First-principles data

Ga2PAs (Pmc2_1) by MS2 -> theoretical band-gap energy 1.3 eV; vs experimental value: Ga2PAs (alloy, F-43m): band gap = 2.0 eV (300 K)
SiGe (I-4m2), -2.4% biaxial strain in the (001) plane, other dimensions held by HSE06@PBE -> theoretical band-gap energy 0.9 eV; vs experimental value: Si0.5Ge0.5 (alloy, amorphous): optical gap = 1.43 eV (film, hydrogenated a-Si,Ge:H, about 50 at.% Ge, magnetron sputtered, Tauc plot)
YTaO4 (P-4m2) by GW (G₀W₀@PBE) -> theoretical band-gap energy 3.8 eV; vs experimental value: YTaO4 (phase not stated): optical gap = 5.0 eV (luminescence excitation spectrum)
LaFe2P2 (I4/mmm), +1.6% biaxial strain in the (001) plane, other dimensions held by PBE -> theoretical band-gap energy 0.0 eV; vs experimental value: unstrained LaFe2P2 (I4/mmm): band gap = 0 eV (a metal, no gap)
AlGaPAs (Pmc21) by PBEsol -> theoretical band-gap energy 1.0 eV
Si2GeN4 (P2_1/m), +1.2% biaxial strain in the (100) plane by HSE06@PBE -> theoretical band-gap energy 4.9 eV
As2O5 (Fdd2), +2.4% biaxial strain in the (100) plane by HSE06@PBE -> theoretical band-gap energy 4.0 eV
InTaO4 (Cmmm), on the lattice of InVO4 by r²SCAN -> theoretical band-gap energy 3.1 eV
KLi3GeO4 (P-1), -0.5% biaxial strain in the (001) plane by PBEsol -> theoretical band-gap energy 3.6 eV
FeCoO3 (R-3) by PBE+rVV10L -> theoretical band-gap energy 0.0 eV
ZrTe2 (P63/mmc) by rVV10 -> theoretical band-gap energy 0.0 eV
Na3ScI6 (Fm-3m) by AM05 -> theoretical band-gap energy 2.2 eV
AgCrF3 (I4/mcm), spins ferromagnetic by PBE -> theoretical band-gap energy 0.0 eV
Ca2Si3C (R32) by rSCAN -> theoretical band-gap energy 0.0 eV
BSb, 2D form, +3.6% biaxial strain in its plane by HSE06 -> theoretical band-gap energy 0.7 eV
Mg2Br3I (P3m1), +3% uniaxial strain along [11-20] by HSE06@PBE -> theoretical band-gap energy 3.9 eV
WMoS4, 2D form, +3.2% uniaxial strain along a shortest lattice vector, other dimensions held by revPBE -> theoretical band-gap energy 1.3 eV
InPbAsI2 (P-6m2) by HSE06 -> theoretical band-gap energy 0.0 eV
AgBiS2 (R-3m), +1.2% uniaxial strain along [11-20] by HSE06@PBE -> theoretical band-gap energy 1.0 eV; vs experimental value: unstrained AgBiS2 (alloy, Fm-3m): band gap = 0.98 eV (295 K, UV-Vis-NIR absorption)
Sc4InN5 (Immm), +0.8% biaxial strain in the (010) plane by LDA -> theoretical band-gap energy 0.4 eV
CdZnSi (P-6m2), at 12 GPa by PBEsol -> theoretical band-gap energy 0.0 eV
Ba6SiGeO10 (I-42m), +1% biaxial strain in the (110) plane by HSE06@PBE -> theoretical band-gap energy 4.9 eV
ScInAlN3 (Imm2), -1% uniaxial strain along [001] by r²SCAN -> theoretical band-gap energy 2.5 eV
In6Sb5N (P31m), -1.2% biaxial strain in the (0001) plane by PBEsol -> theoretical band-gap energy 0.0 eV